rev-vdW-DF2 gives SnPtS4 in No. 10 a volume of 20.9 Å³/atom.
PBEsol predicts that Bi2AlGaO6 in No. 146 has a volume of 11.5 Å³/atom.
PBEsol gives Hf4Al2CN in No. 164 a volume of 15.8 Å³/atom.
MACE-MPA-0 (machine-learned potential) predicts that ZrHf3O8 in No. 21 has a volume of 14.4 Å³/atom.
PBEsol gives Hf2SnSiO8 in No. 119 a volume of 11.8 Å³/atom.
PBE gives Cs2ZrPAs in No. 71 a volume of 41.6 Å³/atom.
PET-MAD-S 1.6 (machine-learned potential) predicts that delafossite LaCuO2 has a volume of 17.9 Å³/atom. Measurements on it find a volume of 18.10 Å³/atom (diffraction).
PBEsol gives ZrPdNi2Si4 in No. 6 a volume of 14.0 Å³/atom.
PBEsol predicts that Zr2IrPdNi4Si8 in Pm has a volume of 14.0 Å³/atom.
SevenNet-l3i5 (machine-learned potential) predicts that NaLiSc4Au2O8 in No. 2 has a volume of 14.0 Å³/atom.
MACE-MPA-0+D3(BJ) (machine-learned potential) predicts that WSTe in No. 160 has a volume of 20.3 Å³/atom.
PBEsol gives CoNiAsSb in No. 156 a volume of 15.1 Å³/atom.
PET-OMat-S (machine-learned potential) predicts that CdZnTe2 in No. 160 has a volume of 32.9 Å³/atom.
rev-vdW-DF2 gives germanane (germanium monohydride) in No. 164 a volume of 17.7 Å³/atom.
MACE-MPA-0 (machine-learned potential) predicts that TaSiC2 in P-4m2 has a volume of 12.1 Å³/atom.
LDA predicts that ScInSiGeO7 in No. 1 has a volume of 11.9 Å³/atom.